LaPdCu₂ (Cmcm, no. 63) by r²SCAN+rVV10 => atomic volume 18.1 A^3/atom
NaCd₆Al₅As₄S₈ (R3m, no. 160) by r²SCAN+rVV10 => bulk elastic modulus 63 GPa
SiSb₄ (P2₁/m, no. 11) by r²SCAN+rVV10 => atomic volume 29.0 A^3/atom
Mn2FeRu (I4/mmm) by r2SCAN => atomic volume 13.0 A^3/atom
Mn₂Be (I4/mcm, no. 140) by r2SCAN => atomic volume 11.4 A^3/atom
CuMgO₂ (C2/m, no. 12) by r²SCAN+U => ρ 5.13 g/cm³
BaMn₂Ge₄As₃ (Amm2, no. 38) by r2SCAN => atomic volume 23.6 A^3/atom
Ti4V7Al (P-3m1), u: 4.0, double counting: fixed, bands: pbesol, kelvin: 600 by PBEsol+DMFT at 600 K with U = 4 eV and a fixed double counting => relative DMFT spectral weight of the magnetic ions at the poorer gap edge (taken as 0 for no gap or a gap set by a wide band) 0.00 %
T′-phase La₂CuO₄ by r²SCAN+U => net magnetization 0.00 μB/atom
ScAl₃C₃ (Pbca, no. 61) by HSE06 under pressure (with r²SCAN's cells and pressures) => HSE06 volume deformation potential of the minimum direct band gap 0.84 eV
InBS₃ (P1̄, no. 2) by r2SCAN => ΔE_f -0.59 eV atom⁻¹
Li₂Sc₂TiGa₂H₄ (I4/mmm, no. 139) by r2SCAN => largest atomic magnetic moment 0.45 Bohr magnetons, magnetic polarization J 0.00 T, magnitude of the spin polarization at the Fermi level 0.00 %, energy of the lowest non-ferromagnetic order relative to the ferromagnetic state -33 meV per magnetic atom
zinc blende CaO by r2SCAN => atomic volume 17.7 A^3/atom; vs experiment: CaO (Fm-3m): volume = 13.91 Å³/atom (diffraction)
YBiIrO5 (P-1) by r²SCAN+rVV10 => largest atomic magnetic moment 0.31 Bohr magnetons, magnetic polarization J 0.00 T
Sc₄In₂O₉ (P3̄c1, no. 165), (011̄3) slab by r2SCAN => surface energy γ 1.52 J m-2
HfFe3 (R-3m) by r2SCAN => net magnetization 1.51 μB/atom